Computed values

Calculations on PbO (space group Ibam, #72) with HSE06 yield a theoretical minimum direct energy gap of 3.25 eV. As measured, PbO (P4/nmm) has a smallest direct gap of 2.84 eV (300 K, optical absorption).
Calculations on CaB8O6 (space group R-3m, #166) with r²SCAN yield an atomic volume of 10 Å^3/atom.
With r²SCAN, we obtain for AlSrSi3 (space group I4mm, #107) a theoretical bandgap of 0.0 eV.
Calculations on HgCaGe (space group P-62m, #189) with PET-OMAD, quasi-harmonic to first order (on a structure that the potential relaxed and DFT didn't) yield an orientationally averaged coefficient of linear thermal expansion α at 300 K from a machine-learned interatomic potential of 20.4 ×10⁻⁶ K⁻¹, a Grüneisen γ (300 K, ML potential) of 1.87, a linear thermal expansion coefficient along the a axis at 300 K from a machine-learning potential of 17.5 ×10⁻⁶ K⁻¹, a linear thermal expansion coefficient along the b axis at 300 K from a machine-learned potential of 17.5 ×10⁻⁶ K⁻¹ and a coefficient of linear thermal expansion parallel to c at 300 K (machine learning force field) of 26.0 ×10⁻⁶ K⁻¹.
Calculations on NbSeBr (space group R3m, #160) with r²SCAN+D4 yield a formation energy per atom of -1.1 eV/atom.
With r²SCAN, we obtain for MoKO3 (space group Pm-3m, #221) an atomic volume of 12 Å^3/atom.
With r²SCAN, we obtain for Ga4Mg4Ba3 (space group I4/mmm, #139) a density ρ of 4.19 g/cm³, an E_coh per atom of 2.59 eV/atom and a DOS(EF) of 0.55 per eV per atom.
Calculations on Sc2Pb2O5 (space group Pbam, #55) with HSE06 yield a theoretical bandgap of 2.5 eV.
With r²SCAN+rVV10, we obtain for Rb2Po2O5 (space group I-4m2, #119) an atomic volume of 20 Å^3/atom.
Calculations on Bi3PtBa (space group I4mm, #107) (wavelength: 633, thickness: 10) with PBEsol, from the optical spectrum yield an intraband plasma frequency of 3.49 eV.
Calculations on Mo2P3 (space group P-6m2, #187) with r²SCAN yield an orientationally averaged coefficient of linear thermal expansion αL at 300 K from fully quasiharmonic r²SCAN calculations of 4.8 ×10⁻⁶ K⁻¹ and a r²SCAN percentage of the remaining modes' thermal expansion offset at 300 K by modes that stiffen with increasing volume of 0.0 %.
Calculations on LuAsO4 (space group Cmcm) with r²SCAN yield an atomic volume of 14 Å^3/atom. In experiments on LuAsO4 (I41/amd), the volume is 12.53 Å³/atom (diffraction).